DFT results

Calculations on Sc$_{2}$InN$_{3}$ (No. 12) (-0.75% uniaxial strain parallel to [001]) with PET-OMat-S (machine-learned potential) yield an atomic volume of 12.0 Å³/atom. Calculations on Ni$_{3}$Au$_{3}$Sn$_{2}$ (No. 166) with DFT (PBE) yield an atomic volume of 16.7 Å³/atom. Calculations on Cd$_{2}$PtZn (No. 123) with MACE-MPA-0 (machine-learned potential) yield an atomic volume of 18.3 Å³/atom. When SrTiO3 (Pm-3m) is measured, the volume is 11.91 Å³/atom (diffraction). Calculations on cubic STO (No. 221) with vdW-DF-cx yield an atomic volume of 11.9 Å³/atom. In the lab, EuTl2 (P63/mmc) shows a volume of 29.14 Å³/atom (diffraction). Calculations on EuTl$_{2}$ (No. 194) with DFT (PBEsol) yield an atomic volume of 28.5 Å³/atom. Measurements on unstrained RbAuSe (Cmcm) find a volume of 31.76 Å³/atom (diffraction). With r2SCAN meta-GGA, we obtain for RbAuSe (Cmcm) (+4.5% biaxial strain in the (001) plane) an atomic volume of 34.9 Å³/atom. Calculations on SnGe$_{4}$Si (No. 44) (-1% (001) biaxial strain) with DFT (PBEsol) yield an atomic volume of 23.9 Å³/atom. In the lab, unstrained LuTaO4 (P2/c) shows a volume of 11.92 Å³/atom (diffraction). Calculations on lutetium tantalate (LuTaO$_{4}$) (No. 13) (-0.75% uniaxial strain parallel to [100]) with MACE-MPA-0 (machine-learned potential) (remark: doubtful: this method may have relaxed the cell to another structure than the given one) yield an atomic volume of 12.6 Å³/atom. Calculations on Ni$_{3}$Si$_{2}$ (No. 187) with AM05 yield an atomic volume of 11.6 Å³/atom. With vdW-DF-C09, we obtain for Ni$_{2}$CN (No. 123) an atomic volume of 8.3 Å³/atom. With r2SCAN meta-GGA, we obtain for HfZrTi$_{2}$N$_{4}$ (No. 47) (+0.8% (010) biaxial strain) an atomic volume of 10.9 Å³/atom. Calculations on Ge$_{3}$Si (No. 156) with DFT (PBEsol) yield an atomic volume of 22.8 Å³/atom. Calculations on GeZrO$_{3}$ (No. 38) with MACE-MPA-0 (machine-learned potential) yield an atomic volume of 14.8 Å³/atom. Calculations on ScCsRb₂F₆ (I4/m, tetragonal) (+2.4% isotropic strain within the (110) plane) with r2SCAN meta-GGA yield an atomic volume of 21.0 Å³/atom. With PET-OMAD-S (machine-learned potential), we obtain for magnesium germanium nitride (MgGeN$_{2}$) (No. 14) (-2% (010) biaxial strain) an atomic volume of 12.2 Å³/atom. Calculations on GaB$_{3}$SbAs$_{3}$ (No. 46) with DFT (PBEsol) yield an atomic volume of 17.0 Å³/atom. When MoN (P63mc) is measured, the volume is 10.01 Å³/atom (diffraction). With DFT (PBEsol), we obtain for WC-type MoN (P-6m2) an atomic volume of 9.9 Å³/atom. With PBEsol+U, we obtain for LiCrAsBr (No. 156) an atomic volume of 19.3 Å³/atom. Calculations on TlS$_{2}$VO$_{8}$ (No. 2) with PBE+U yield an atomic volume of 15.5 Å³/atom. Calculations on IrHf$_{2}$NbO$_{8}$ (No. 35) (+2.4% uniaxial strain parallel to [100]) with DFT-LDA yield an atomic volume of 11.8 Å³/atom. With DFT (PBEsol), we obtain for MnFeNi6 (P4/mmm) (-2.4% biaxial strain in the (001) plane) an atomic volume of 10.5 Å³/atom. Calculations on Y$_{2}$GeSiO$_{7}$ (No. 6) (-1% (001) biaxial strain) with MACE-MPA-0 (machine-learned potential) yield an atomic volume of 13.7 Å³/atom. With DFT (PBEsol), we obtain for Ni$_{4}$SiGe$_{3}$ (No. 6) (+2% uniaxial strain parallel to [010]) an atomic volume of 12.8 Å³/atom. As measured, unstrained H2NiSO5 (C2/c) has a volume of 9.49 Å³/atom (113 K, diffraction). With SevenNet-0 (machine-learned potential), we obtain for dwornikite (H$_{2}$NiSO$_{5}$) (+2% uniaxial strain parallel to [001]) an atomic volume of 9.9 Å³/atom.